Calculated properties

compound & space group & case & measured & method & remark & result \\
\hline
Cd3HgSe4 & Pm & neutral Se vacancy (site 1 of 4), 32-atom cell, from the pure elements & - & r²SCAN+D4 & doubtful: it includes the strain energy of another functional's geometry & formation energy E_f 2.20 eV \\
hexagonal Fe₃Pt & P6₃/mmc, hexagonal & - & Fe3Pt (Pm-3m): volume = 14.49 Å³/atom (diffraction) & PET-OMat-S (machine-learned potential) & - & volume per atom 13.0 Å^3/atom \\
monoclinic Fe₆Ga₆Sc & C2/m, monoclinic & Hg dopant on a Ga site (Hg_Ga) (site 2 of 3), site fraction 1/12 & - & DFT-r2SCAN & - & energy of substitution 1.45 eV \\
tetragonal Ca₄Cd₃Ge₄Hg & I4̄2m, tetragonal & - & - & PET-OMat-S (machine-learned potential) & - & K_0 46 GPa \\
tetragonal ordered NiGa₀.₈Al₀.₂ & P4/mmm, tetragonal & - & - & r²SCAN+rVV10 & - & volume per atom 11.8 Å^3/atom \\
Sc2TaNbGe2 & P-4m2 & (001) surface, 22.1 Å film & - & HSEsol & - & DOS within ~0.2 eV of E_F 0.693 states/eV per atom \\
rhombohedral ordered Hf₀.₅Ti₀.₅N & R3̄m, rhombohedral & (112̄0)-oriented surface, thickness t = 4.6 Å & - & r²SCAN+SOC & doubtful: it includes the strain energy of another functional's geometry & E_surf 3.06 J/m² \\
monoclinic BaPSb₂ & C2/m, monoclinic & - & - & PET-OMAD-S (machine-learned potential) & - & volume per atom 31.1 Å^3/atom \\
monoclinic Al₃Cu₂Ga₃La₂ & C2, monoclinic & - & - & DFT-r2SCAN & - & K_0 88 GPa \\
cubic AsRhZr & F4̄3m, cubic & neutral Zr antisite on the Rh site (Zr_Rh), 24-atom simulation cell, with respect to the elemental phases & - & DFT-PBEsol & - & formation energy E_f 5.81 eV \\
trigonal S₅SeSn₃ & P31m, trigonal & two-dimensional (2D) nanosheet, 2-layer slab & - & SevenNet-l3i5+D3(BJ) (machine-learned potential) & - & energy of cleavage 0.33 J/m² \\
NbPd2 & - & (110) film, about 9 Å thick, with Hf for the outermost Nb & - & DFT-HSE06 & - & DOS within ~0.2 eV of E_F 0.408 states/eV per atom \\
tetragonal NNb₂Zr & P4/nmm, tetragonal & - & - & MACE-MPA-0 (machine-learned potential) & - & volume per atom 15.5 Å^3/atom \\
monoclinic Al₃LaO₆ & C2/c, monoclinic & (001)-oriented surface, thickness t = 8.2 Å & - & r²SCAN+D3(BJ)-ATM & - & E_surf 1.86 J/m² \\
tetragonal CaMnNiP₂ & I4̄m2, tetragonal & neutral Mn vacancy (V_Mn), supercell size: 25 atoms & - & DFT-r2SCAN & doubtful: it relaxed to a cell whose proportions differ from the given one's by over 8% & DOS within ~0.4 eV of E_F 0.466 states/eV per atom \\
monoclinic GePdS₃ & C2/m, monoclinic & Bi dopant on a Ge site (Bi_Ge), site fraction 1/6 & - & rVV10 & - & energy of substitution 1.41 eV \\
hexagonal Ni₃Ta₂Zn & P6₃/mmc, hexagonal & (101̄0)-oriented surface, thickness t = 8.4 Å & - & SevenNet-0 (machine-learned potential) & - & E_surf 2.03 J/m² \\
tetragonal Cu₅Rh & P4/mmm, tetragonal & - & - & r²SCAN+rVV10 & - & volume per atom 11.8 Å^3/atom \\
monoclinic Mo₄S₂Se₅Te & Pm, monoclinic & - & - & optB86b-vdW & - & calculated width of the largest electronic gap close to E_F 0.666 eV; calculated occupied-unoccupied gap 0.666 eV \\
Nb2WMo6 & C2/m & (100) surface, 6.1 Å film & - & DFT-r2SCAN & - & electron work function 3.90 eV \\
Cu2GeTe3 & Cm & Pb substituting for Ge, 1 in 5 & - & optB88-vdW & doubtful: it includes the strain energy of another functional's geometry & energy of substitution 0.12 eV \\
TiPd4Au3 & I4/mmm & - & - & r²SCAN+SOC & - & DOS within ~0.4 eV of E_F 0.500 states/eV per atom \\
tetragonal Au₁₂InMg₃ & P4/mmm, tetragonal & Li dopant on an Au site (Li_Au) (site 4 of 5), site fraction 1/24 & - & optB88-vdW & doubtful: it includes the strain energy of another functional's geometry & energy of substitution -0.64 eV \\
AlO₃Sc perovskite & Pnma, orthorhombic & Mo dopant on an Al site (Mo_Al), site fraction 1/8 & - & DFT-HSE06 & - & calculated width of the largest electronic gap close to E_F 2.956 eV; calculated occupied-unoccupied gap 2.956 eV; cell spin magnetic moment 3 Bohr magnetons \\
orthorhombic Cu₂Te & Cmcm, orthorhombic & - & Cu2Te (hexagonal, P6/mmm): formation enthalpy = -41.8 kJ/mol (298 K) & DFT (LDA) & doubtful: it includes the strain energy of another functional's geometry & E_f 0.17 eV atom⁻¹ \\
K8BC7 & P2 & far pair & - & HSE12 & - & calculated width of the largest electronic gap close to E_F 2.152 eV; calculated occupied-unoccupied gap 2.152 eV; cell spin magnetic moment 2 Bohr magnetons; maximum local spin moment 0.173 Bohr magnetons \\
tetragonal H₅K₃Pt & P4/mbm, tetragonal & In dopant on a Pt site (In_Pt), site fraction 1/4 & - & DFT-HSE06 & - & calculated width of the largest electronic gap close to E_F 3.465 eV; calculated occupied-unoccupied gap 0.241 eV; cell spin magnetic moment 1 Bohr magnetons; maximum local spin moment 0.024 Bohr magnetons \\
hexagonal C₂InNb₄P & P6̄m2, hexagonal & S dopant on a P site (S_P), site fraction 1/4 & - & SevenNet-0 (machine-learned potential) & - & energy of substitution -0.31 eV \\
monoclinic Al₇Ca₃Mg₂ & C2/m, monoclinic & - & - & DFT-HSE06 & - & DOS within ~0.4 eV of E_F 0.350 states/eV per atom \\
monoclinic Ag₂Mo₃O₁₆Te₃ & C2, monoclinic & neutral O vacancy (V_O) (site 3 of 8), supercell size: 24 atoms & - & DFT-PBEsol & doubtful: differences from other cells or methods may come from unequal k-meshes, smearings or other settings & maximum local spin moment 0.465 Bohr magnetons \\
monoclinic Br₂I₂In₂Sn & C2/m, monoclinic & (110)-oriented surface, thickness t = 12.4 Å & - & DFT-HSE06 & - & E_surf 0.08 J/m² \\
Mg6Pt2Ag & P-3m1 & - & - & DFT-r2SCAN & - & DOS within ~0.2 eV of E_F 0.338 states/eV per atom \\